## AuInLiSc (space group F$\bar{4}$3m, No. 216)
GGA-PBEsol results
remark: doubtful: the gap is so narrow that the bands may be inverted
reciprocal of the direction-averaged inverse hole effective mass: 0.379 m₀

## AgGaY$_2$ (space group P4/mmm, No. 123)
MS2 results
E$_f$: -0.51 eV/atom

## wurtzite InP (space group P6$_3$mc, No. 186)
Vashishta (force field) results
volume: 25.8 Å³/atom
observed: InP (F-43m): volume = 25.27 Å³/atom (diffraction)

## Cs3Li3As2 (space group R-3m)
r2SCAN+D3(BJ)-ATM results
volume: 33.4 Å³/atom

## FeB-type HfSi (space group Pnma)
r²SCAN results
E$_f$: -0.85 eV/atom
observed: formation enthalpy = -34 kcal/mol (298 K, listed as formation energy)

## PbPd$_5$ (space group C2/m, No. 12)
r²SCAN results
remark: without LO-TO splitting
ω$_{max}$(Γ): 198 cm⁻¹

## AuCoCu (space group P3m1, No. 156), (11$\bar{2}$0)-plane biaxial strain: +2%
r2SCAN+rVV10 results
volume: 13.9 Å³/atom

## Nb3N (space group P-6m2)
r2SCAN+SOC results
volume: 14.9 Å³/atom

## Hg3S2Se (space group Cmc21)
HSE results
E$_f$: -0.27 eV/atom

## BaO$_{12}$Sr$_3$Ti$_4$ (space group P4/mmm, No. 123)
GW (G0W0 from r2SCAN) results
calculated smallest valence-to-conduction band gap at the same k-point: 3.618 eV
observed: Ba0.25Sr0.75TiO3 (alloy, Pm-3m): band gap = 3.4 eV (film, UV-vis spectrophotometry)

## CaAuBi (space group P63mc)
GGA-PBEsol results
mass per unit volume: 9.719 g/cm³
mean nearest-neighbor separation: 2.938 Å
unit-cell edge length a: 4.776 Å
length of lattice vector c: 7.717 Å
avg. NN distance at the Bi site (10 neighbors): 3.189 Å

## MgScYAl (space group F-43m)
PET-OMAD-S (machine-learned potential) results
polycrystalline P-wave velocity: 5.397 km s⁻¹
aggregate shear-wave velocity V$_S$: 3.132 km s⁻¹
elastic-constant Debye temperature T$_D$: 367.9 K

## Heusler MnIr2Al (space group Fm-3m)
HSE results
density of states within about 0.2 eV of the Fermi energy: 0.300 states/eV per atom
electron spin polarization in an energy window around E$_F$: 51.73 %
largest single-site spin moment (m$_{max}$): 4.090 μB

## Sc4P3Se (space group Pm-3m)
r²SCAN results
mass per unit volume: 3.825 g/cm³
mean nearest-neighbor separation: 2.672 Å
unit-cell edge length a: 5.345 Å
avg. NN distance at the P site (6 neighbors): 2.672 Å

## Cd2ZnO3 (space group Cc)
PBEsol+D3(BJ) results
remark: doubtful: it includes the strain energy of another functional's geometry
E$_f$: -1.13 eV/atom

## Bi$_2$O$_8$SbV (space group I$\bar{4}$, No. 82), P = 10 GPa
GGA-PBEsol results
wavenumber of the lowest-lying optical phonon at the Brillouin zone centre (negative if imaginary): 50.80 cm⁻¹
direction-averaged optical dielectric constant: 6.894
directionally averaged long-wavelength refractive index: 2.626
birefringence (n$_e$ − n$_o$): -0.100